First-principles data

Compound; Symmetry; System; Functional; Remark; Result; expt.
Ba2AgMg; Amm2; -; DFT-HSE06; -; lowest optical phonon frequency at Γ (imaginary shown as negative) 53.46 1/cm; -
tetragonal Mg2Nb2Ti; No. 139; cell parameters taken from Mg2Hf2Ti; DFT-r2SCAN; -; density of states within about 0.2 eV of the Fermi energy 1.296 states/eV per atom; -
PbSiO3; Pm-3m; -; B3PW91; -; atomic volume 10.2 Å^3/atom; PbSiO3 (P2/c): volume = 14.93 Å³/atom (diffraction)
chalcopyrite CuGaSe2; No. 122; (100) biaxial strain, ε = -0.5%; r2SCAN+D4; -; "strain energy 0.300 meV per atom; average in-plane stress (σ_xx + σ_yy)/2 (tensile > 0) -0.447 GPa"; -
trigonal SrLaCu2As2; No. 164; cell parameters taken from SrLaPt2As2; DFT-HSE06; -; calculated bandgap energy 0.00 eV; -
tetragonal ordered Sr0.5Ca0.5O; No. 141; -; SOGGA11; -; atomic volume 16.4 Å^3/atom; -
Rb2AuH5; I4mm; +1.2% biaxial strain in the (001) plane; DFT-r2SCAN; -; atomic volume 20.1 Å^3/atom; -
tetragonal ordered Mg0.2Zn0.8O; No. 82; -; PBEsol+D3(BJ); doubtful: it includes the strain energy of another functional's geometry; E_f -1.70 eV atom⁻¹; -
cubic LiNbOsSn; No. 216; -; DFT-PBEsol; -; atomic volume 15.6 Å^3/atom; -
CuTe; P42/mnm; -; DFT (LDA); -; calculated bandgap energy 0.00 eV; -
cubic BaSnO3; -; -; rVV10; -; atomic volume 14.7 Å^3/atom; volume = 13.87 Å³/atom (diffraction)
orthorhombic ordered Sc0.25Al0.5Ga0.25N; No. 25; cell parameters taken from YAl2GaN4; DFT-r2SCAN; -; ε(0) 10.6; -
rhombohedral Sn3Si4; No. 166; -; PET-MAD-S 1.6 (machine-learned potential); -; "C44 28.70 GPa; Poisson's ratio (Hill) 0.276; Vickers hardness H_V from an empirical formula 4.881 GPa; v_L (polycrystal) 4.967 km s⁻¹; polycrystalline shear wave velocity 2.761 km s⁻¹; θ_D from elastic constants 308.2 K"; -
ilmenite-type ZnTiO3; -; +2.25% strain along the [0001] axis, no transverse cell relaxation; DFT-PBEsol; -; calculated bandgap energy 3.04 eV; unstrained ZnTiO3 (R-3): band gap = 3.06 eV
rhombohedral YCl; No. 166; -; DFT-r2SCAN; -; "ρ 3.533 g cm⁻³; mean nearest-neighbor separation 2.772 angstrom; length of lattice vector a 3.763 angstrom; c 28.60 angstrom; average distance from the Cl site to its 3 nearest neighbors 2.772 angstrom"; -
orthorhombic HfRhPdCu; No. 47; -; PET-OMAD-S (machine-learned potential); without LO-TO splitting; highest Γ-point phonon frequency 207 1/cm; -
trigonal YScAlN3; No. 156; +1.6% [1-100] uniaxial strain; PET-OMAD-S (machine-learned potential); -; "strain energy 2.305 meV per atom; axial stress under uniaxial loading (tensile positive) 4.067 GPa"; -
monoclinic Rb2TeBr3Cl3; No. 8; -; DFT-PBEsol; -; "mean high-frequency relative permittivity 3.779; directionally averaged long-wavelength refractive index 1.944"; -
tetragonal ordered Hf0.5Zr0.5In0.5Ga0.5; No. 99; -; optB88-vdW; doubtful: it includes the strain energy of another functional's geometry; E_f -0.33 eV atom⁻¹; -
orthorhombic ordered Ga0.75Al0.25P0.25As0.75; No. 25; (001) biaxial strain, ε = +3%; DFT-PBEsol; -; atomic volume 22.7 Å^3/atom; -
monoclinic Na2S5; No. 12; -; DFT-PBEsol; -; E_f -0.48 eV atom⁻¹; Na2S5 (Pnma): formation enthalpy = -410 kJ/mol (298.15 K)
Ca3CdO4; Pmmm; -; DFT-PBEsol; -; E_f -2.56 eV atom⁻¹; -
C15 TiCo2; Fd-3m; +1% biaxial strain in the (110) plane; HSE12; -; "density of states within about 0.2 eV of the Fermi energy 0.663 states/eV per atom; strain energy -5.093 meV per atom; average in-plane stress (σ_xx + σ_yy)/2 (tensile > 0) 1.941 GPa"; -
cubic Mn3Pt; No. 221; (110) biaxial strain, ε = +1%; MVS; -; "density of states within about 0.2 eV of the Fermi energy 0.808 states/eV per atom; Fermi-surface average of v_F 3.439 10⁵ m/s; spin polarization P close to the Fermi level -33.41 %; largest on-site spin moment 3.483 μB"; Mn3Pt (Pm-3m): ordered moment = 3 μB (for Mn, give or take 0.3, at 77 K, by neutron diffraction, on a powder)